We ran r²SCAN on LiMn₂SbO₆ (#146) and found that its max. atomic moment is 4.07 μ_B, its magnetisation μ_0M is 0.22 T and its ferromagnetic stabilization energy relative to the lowest competing magnetic order is -54 meV per magnetic atom. We ran HSE06 on Cs₂Cu₃ZrF₁₂ (#166) and found that its max. atomic moment is 0.83 μ_B, its magnetisation μ_0M is 0.04 T and its ferromagnetic stabilization energy relative to the lowest competing magnetic order is -20 meV per magnetic atom. We ran r²SCAN+U on CoF2 (P3221) and found that its max. atomic moment is 2.55 μ_B, its magnetisation μ_0M is 0.00 T and its ferromagnetic stabilization energy relative to the lowest competing magnetic order is -6 meV per magnetic atom. When CoF2 (P42/mnm) is measured, the ordered moment is 2.57 μB (for Co, at a low temperature). We ran r²SCAN on NiCrS2Cl (Pnma) and found that its max. atomic moment is 2.64 μ_B, its magnetisation μ_0M is 0.13 T and its ferromagnetic stabilization energy relative to the lowest competing magnetic order is -42 meV per magnetic atom. We ran PBE on CeHg₂ (#191) and found that its max. atomic moment is 1.14 μ_B, its magnetisation μ_0M is 0.21 T, its magnitude of the spin polarization at the Fermi level is 74 % and its ferromagnetic stabilization energy relative to the lowest competing magnetic order is 0.0 meV per magnetic atom. We ran PBE on Sc5Ti3C2 (P-3m1) and found that its max. atomic moment is 0.18 μ_B, its magnetisation μ_0M is 0.05 T, its magnitude of the spin polarization at the Fermi level is 4 % and its ferromagnetic stabilization energy relative to the lowest competing magnetic order is 5 meV per magnetic atom. We ran r²SCAN on ScCr2AsO8 (Imm2) and found that its max. atomic moment is 1.83 μ_B, its magnetisation μ_0M is 0.39 T, its magnitude of the spin polarization at the Fermi level is 100 % and its ferromagnetic stabilization energy relative to the lowest competing magnetic order is 15 meV per magnetic atom. When MgMn6Sn6 (P6/mmm) is calculated with r²SCAN, the max. atomic moment is 3.78 μ_B, the magnetisation μ_0M is 0.00 T, the magnitude of the spin polarization at the Fermi level is 0.0 % and the ferromagnetic stabilization energy relative to the lowest competing magnetic order is -7 meV per magnetic atom. As measured, it has an ordered moment of 2.32 μB (powder, for Mn, 2 K, neutron diffraction).